Simulation summary

Crystal  Space group  Theory  Remark  Result  expt.
SrMgSF₂  P4mm, tetragonal  HSE  -  calculated smallest direct gap 4.583 eV  -
ZrSn₂SiO₈  Cmm2, orthorhombic  PET-OMAD-S (machine-learned potential)  -  bulk modulus 210 GPa  -
Bi2CuO4  P4/ncc  GGA-PBEsol  not the ground state; without LO-TO splitting  highest zone-center phonon frequency 548 cm⁻¹  Bi2CuO4 (P4/ncc): highest zone-centre phonon = 589 cm⁻¹ (film, 700 nm, 295 K, Raman)
Mg₂ScSn  P4/mmm, tetragonal  LDA  -  lowest optical phonon at the zone centre (negative if imaginary) 151.3 cm⁻¹  -